DFT results

compound & space group & case & experimental value & method & calculated smallest direct gap [eV] \\
\hline
LaBS$_3$(100) surface & P2$_1$/m & slab thickness = 15.1 Å & bulk LaBS3 (Pna21): band gap 3.18 eV & HISS & 2.989 \\
Mg2HgZnTe4 & P3m1 & (11-20) surface, 9.0 Å film & - & HSEsol & 2.361 \\
Ga$_5$N$_2$P$_2$As(100) surface & Imm2 & slab thickness = 3.6 Å & - & PBEsol & 0.483 \\
HgCdTe$_2$(11-20) surface & P3m1 & slab thickness = 11.5 Å & - & HSE03 & 1.439 \\
NbLaO$_4$(110) surface & Cmc2$_1$ & slab thickness = 7.6 Å & bulk NbLaO4 (monoclinic fergusonite, C2/c): band gap 4.35 eV (powder, UV-vis diffuse reflectance) & PBEsol & 3.626 \\
BeZn3Te4 & I-42m & (100) surface, 8.9 Å film & - & r²SCAN & 1.279 \\
AgScTe$_2$O$_8$(010) surface & Cmmm & slab thickness = 7.1 Å & - & HSEsol & 1.039 \\
RuMg$_2$H$_6$(111) surface & Fm-3m & slab thickness = 7.6 Å & - & SCAN & 3.564 \\
TaRhO$_4$(001) surface & P2/c & slab thickness = 7.7 Å & - & HSE06 & 2.198 \\
AgRb$_2$Cl$_7$(010) surface & C2/m & slab thickness = 10.3 Å & - & HSE06 & 1.673 \\
CdLiCsTe$_2$(100) surface & I-4m2 & slab thickness = 4.6 Å & - & HSE06 & 2.807 \\
ThNF & R-3m & - & band gap 3.0 eV (approximate experimental value) & HSE06 & 3.272 \\
Mg3Hg2Se5 & I-4m2 & (100) surface, 4.3 Å film & - & r2SCAN+rVV10 & 1.884 \\
ZrKSe$_2$F(010) surface & P2$_1$/m & slab thickness = 5.7 Å & - & HISS & 1.774 \\
BiSr$_2$I & - & (11-20) film, thickness t ≈ 10 Å (ordered-cell indices), Sb substitution at the outermost Bi sites & - & TM & 1.073 \\
Sr2V2O7 & C2/m & (110) surface, 11.8 Å film & bulk Sr2V2O7 (P-1): band gap 2.97 eV (powder, UV-visible absorption edge) & LDA+U & 3.586 \\
InScTe$_3$ & Cmc2$_1$ & sheet, 2 ML & - & HSE03 & 1.218 \\
P & P-3m1 & sheet, 2 ML & P (black phosphorus, 3 layers, Cmce): optical gap 0.84 eV (few layers, 3 layers, 300 K, photoluminescence) & LDA & 1.649 \\
MgZn3S4 & Cm & (010) surface, 3.8 Å film & Zn0.75Mg0.25S (alloy, P63mc): band gap 3.95 eV (film, 300 K, optical transmission) & SG4 & 3.298 \\
BiAl2SbO8 & Cmmm & - & - & HSE06 & 2.104 \\
Na$_2$KP(110) surface & Fm-3m & slab thickness = 7.6 Å & - & LAK & 0.467 \\
Al2BAs3 & Imm2 & - & - & HSE12 & 2.030 \\
TlSe-type GaInSe$_2$(100) surface & I4/mcm & slab thickness = 4.1 Å & - & HSE06 & 0.364 \\
Hg$_3$CdMgTe$_5$ & Imm2 & - & - & HSE06 & 0.775 \\